DFT results

HSE06 run on NbSe2 in I41/a finished: calculated band-gap energy = 0.43 eV; vs experiment: NbSe2 (2H, P63/mmc): band gap = 0 eV (a metal, no gap)
HSE06 run on In2VCl5Br in I4mm finished: calculated band-gap energy = 0.00 eV
r2SCAN run on SnSiC4P8 in P-43m finished: calculated band-gap energy = 0.00 eV
rev-vdW-DF2 run on Mo3VS8 in P-6m2, (0001)-plane biaxial strain: -1.5% finished: calculated band-gap energy = 0.00 eV
r2SCAN run on CrAl in Cmcm finished: calculated band-gap energy = 0.00 eV
BEEF-vdW run on Sr2NiTeO6 in Immm, spins parallel finished: calculated band-gap energy = 0.26 eV; vs experiment: Sr2NiTeO6 (C2/m): band gap = 3.71 eV (powder, 298 K, diffuse reflectance)
r2SCAN+D3(BJ) run on InAlSe3 in Cmc2_1, (010)-plane biaxial strain: +1.5% finished: calculated band-gap energy = 1.42 eV
HSE06@PBE run on HgMgS2 in R3m finished: calculated band-gap energy = 1.69 eV
GW (G0W0 from r2SCAN) run on LiTaRuSi in F-43m finished: calculated band-gap energy = 0.76 eV
r2SCAN+D3(BJ) run on C5H5NTe3 in P-1, (001)-plane biaxial strain: +1.2% finished: calculated band-gap energy = 0.46 eV
rev-vdW-DF2 run on WReS2Te2 in P-3m1 finished: calculated band-gap energy = 0.00 eV
PBEsol run on AgAu6In2 in C2/m finished: calculated band-gap energy = 0.00 eV
SOGGA11 run on Y9In3O2 in P-3m1 finished: calculated band-gap energy = 0.00 eV
WC run on L12 Cu3Au in Pm-3m finished: calculated band-gap energy = 0.00 eV; vs experiment: band gap = 0 eV (a metal, no gap)
HSE06 run on Si5P, 2D sheet finished: calculated band-gap energy = 0.00 eV
HSE06 run on Sn2TiGe3Se12 in P1 finished: calculated band-gap energy = 1.78 eV
r2SCAN+rVV10 run on Co2CuAl3 in P4/mmm, (100)-plane biaxial strain: +1.5% finished: calculated band-gap energy = 0.00 eV
HSE06 run on NbCu2CoAl2 in Pmma, uniaxially strained by +1% along [010] finished: calculated band-gap energy = 0.00 eV
PBEsol+DMFT run on Ta2Nb3Au in Cmmm finished: calculated band-gap energy = 0.00 eV
mBEEF run on Ti2Ru6C in Fm-3m finished: calculated band-gap energy = 0.00 eV
rVV10 run on Ga2B4N5As in P3m1 finished: calculated band-gap energy = 0.00 eV
HSEsol run on Ba2ZnSeO6 in Fm-3m, +2.4% uniaxial strain along [001], other dimensions held finished: calculated band-gap energy = 0.92 eV
HSE06+D3(BJ) run on TeAs2 in P-3m1, +1.5% [1-100] uniaxial strain, lateral dimensions fixed finished: calculated band-gap energy = 0.00 eV
HSE06 run on PbHgZnTe3 in I4mm, under 3 GPa finished: calculated band-gap energy = 0.00 eV